SbNb2AsO10 (space group Pm) by PBEsol (remark: doubtful: it includes the strain energy of another functional's geometry) -> formation energy -1.74 eV/atom
zinc metaphosphate (ZnP2O6) (space group C2/c), +2.25% [001]/[010] shear strain by PBE -> energy relative to the unstrained cell 0.867 meV/atom, shear stress 1.036 GPa
GeSSe, two-dimensional (2D) nanosheet, +1.5% equibiaxial in-plane strain by PBE+D3(BJ) -> energy relative to the unstrained cell 4.962 meV/atom, mean in-plane stress, positive in tension 1.485 N/m
Cu3Co3FeNb (space group P-4m2) by PBE (remark: doubtful: it includes the strain energy of another functional's geometry) -> formation energy 0.09 eV/atom
MoW4Nb3 (space group Cmm2) by PBE -> theoretical band gap 0.00 eV
scandium orthoaluminate (ScAlO3) (space group R32), under 2 GPa by rigid-ion Morse (force field) -> volume 10.0 Å³/atom [observed: ScAlO3 (Pnma) at ambient pressure: volume = 9.30 Å³/atom (diffraction)]
Sc2InN3 (space group P-3m1), -2.4% biaxial strain in the (0001) plane by HSE03 -> theoretical smallest direct gap 2.962 eV
YSc2GaN4 (space group I4/mmm) by PBEsol -> electron effective mass 0.27 m_e
half-Heusler YNiBi (space group F-43m), +1.5% biaxial strain in the (001) plane by revPBE -> energy relative to the unstrained cell 5.670 meV/atom, mean in-plane stress, positive in tension 2.545 GPa
GeSe, sheet by GLLB-SC -> theoretical smallest direct gap 1.895 eV
Sr3HfTi2O9 (space group Cmmm), at 2 GPa by PBEsol -> theoretical band gap 2.25 eV
Y2Se2Te, two-dimensional (2D) nanosheet by HSE06 (remark: doubtful) -> electron affinity 4.62 eV
ZnRhY2 (space group P4/mmm) by PBE -> shear modulus (Hill average) 30.14 GPa, Young's modulus (Hill average) 80.22 GPa, elastic constant C11 116.0 GPa, elastic constant C12 70.76 GPa, elastic constant C13 58.39 GPa, elastic constant C33 106.1 GPa
SnZnO2 (space group P4mm), at 2 GPa by PBE+D3(BJ) -> theoretical smallest direct gap 1.119 eV
zinc-blende cadmium monosulfide, ε_[001] = -1%, uniaxial by r2SCAN -> energy relative to the unstrained cell 0.230 meV/atom, uniaxial stress, positive in tension -0.252 GPa
SnTiO4 (space group Cmmm) by PBEsol (remark: doubtful) -> lowest optical phonon at the zone centre (negative if imaginary) -95.60 cm⁻¹
TiNbSr2O6 (space group P4/mmm), ε_[001] = +2%, uniaxial by PBE -> volume 13.0 Å³/atom
Al2Ta5C3 (space group R-3m), under 16 GPa by PBE -> change in volume -6.319 %
alpha-LiAlO2 (space group R-3m) by MACE-MPA-0 (machine-learned potential) -> volume 8.3 Å³/atom [observed: LiAlO2 (P41212): volume = 10.43 Å³/atom (345 K, diffraction)]
indium(II) selenide (InSe) (space group R3m), under 1.5 GPa by HSE06@PBE -> theoretical band gap 0.97 eV [observed: InSe (γ, R3m) at ambient pressure: band gap = 1.29 eV]
PbZrSrBaO6 (space group Pmmm) by PBE -> volume 15.4 Å³/atom
Co4Fe3 (space group R-3m), ε_[11-20] = +2.4%, uniaxial by optB88-vdW -> density of states within about 0.2 eV of the Fermi level 1.607 states/eV per atom
NiFeAsCl (space group Pmm2) by rev-vdW-DF2 (remark: not the ground state) -> volume 17.8 Å³/atom
Hg2CdTe3 (space group C2) by HSE06@PBE -> theoretical band gap 0.85 eV
ZrHf2S6 (space group C2/m), under biaxial strain of -4.5% in the (001) plane, other dimensions fixed by PET-OMat-S+D3(BJ) (machine-learned potential) -> energy relative to the unstrained cell 37.36 meV/atom, mean in-plane stress, positive in tension -6.864 GPa
Ti2HfBa3O9 (space group Pmm2) by PBE -> formation energy -3.22 eV/atom
RuCo2PdGe2 (space group P-6m2) by PBEsol -> density of states within about 0.2 eV of the Fermi level 1.314 states/eV per atom, spin polarisation near the Fermi level -49.08 %, largest spin moment on one atom 1.094 μB
wurtzite indium monoantimonide, ε_[1-100] = +1.5%, uniaxial by r2SCAN (remark: without LO-TO splitting) -> highest zone-center phonon 174 cm-1 [observed: unstrained InSb (F-43m): highest zone-centre phonon = 184.8 cm⁻¹]
Ni3PdCo2Fe2 (space group Pmm2), under biaxial strain of +3% in the (001) plane, other dimensions fixed by PBE -> density of states within about 0.2 eV of the Fermi level 0.761 states/eV per atom, spin polarisation near the Fermi level -60.28 %, largest spin moment on one atom 3.014 μB
disilicon dinitride oxide (Si2N2O) (space group Cmc21), -1% isotropic strain within the (010) plane by PBEsol -> lattice constant a 8.832 Å, lattice constant b 5.542 Å, lattice constant c 4.816 Å, density 2.823 g/cm³, mean distance to the nearest neighbour 1.664 Å, shortest distance from Si to its first shell of neighbours 1.627 Å [observed: Si2N2O (Cmc21): a = 8.871, b = 5.491, c = 4.85 Å (diffraction, on the paper's own axes); unstrained Si2N2O (orthorhombic, Cmc21): density = 2.81 g/cm³ (theoretical density)]
ordered Mg0.5Hg0.5Se (space group P3m1) by MACE-MPA-0 (machine-learned potential) -> shear modulus (Hill average) 15.00 GPa, Young's modulus (Hill average) 40.25 GPa, elastic constant C11 63.43 GPa, elastic constant C12 36.13 GPa, elastic constant C13 27.87 GPa, elastic constant C33 71.02 GPa
BiSnMn (space group Fmmm), -2.25% isotropic strain within the (010) plane by WC -> density of states within about 0.2 eV of the Fermi level 0.601 states/eV per atom, spin polarisation near the Fermi level -12.99 %, largest spin moment on one atom 3.125 μB